Computed values

MS0 gives orthorhombic Ta4Pd5Au (Cmmm) a volume per atom of 15.7 Å³ per atom.
LDA predicts that monoclinic Be2ZnCdS4 (Pm) (remark: doubtful) has a m_h* (harmonic average over directions) of 0.830 m0.
r2SCAN gives monoclinic Li3H3I2ClBr3 (Cm) a maximum zone-centre phonon frequency ω_max of the modelled cell of 2750 cm^-1 and an excess enthalpy over a mechanical mixture of Cm LiHClBr and Cm LiHIBr of 3.114 meV/atom.
r2SCAN+D3(BJ)-ATM gives monoclinic CsNaCdO2 (C2/m) a calculated bandgap of 1.64 eV.
vdW-DF-cx predicts that Sr2CdBi2 (Cmc21) has an E_form of -0.74 eV atom⁻¹.
LDA predicts that monoclinic K2AsBr5 (C2) (remark: doubtful) has an electron band mass of 0.76 m0.
HSE06+D3 predicts that tetragonal magnesium telluride (MgTe) (P4/nmm) has a volume per atom of 31.2 Å³ per atom. Experimentally, MgTe (P63mc) has a volume of 33.00 Å³/atom (diffraction).
PET-OMat-S (machine-learned potential) predicts that monoclinic K2NaTlI4 (P2/m) has a volume per atom of 43.4 Å³ per atom.
HSE06+D3 predicts that orthorhombic sulphur (S) (Cmcm) has a lowest q = 0 optical phonon frequency ν_opt (minus sign if imaginary) of -79.60 cm^-1.
r2SCAN+rVV10 gives CaF2-type platinum dialuminide (shear strain of +2.25% between the [001] and [110] directions) a density of electronic states g(E) within roughly 0.2 eV on either side of the Fermi level of 0.377 states/eV per atom, a mean Fermi velocity ⟨v_F⟩ of 10.31 10⁵ m/s, a strain-induced change in total energy of 1.434 meV/atom and a τ_shear of 1.129 GPa.
LDA predicts that tetragonal MgZn8 (I4/mmm) has a density of electronic states g(E) within roughly 0.2 eV on either side of the Fermi level of 0.301 states/eV per atom.
PBEsol predicts that B2 YRh (Pm-3m) has a density of electronic states g(E) within roughly 0.2 eV on either side of the Fermi level of 0.525 states/eV per atom, a mean Fermi velocity ⟨v_F⟩ of 4.881 10⁵ m/s, a Hill-averaged shear modulus G_H of 37.93 GPa, a VRH Young's modulus of 103.0 GPa, a C11 of 166.7 GPa and a C12 of 98.80 GPa.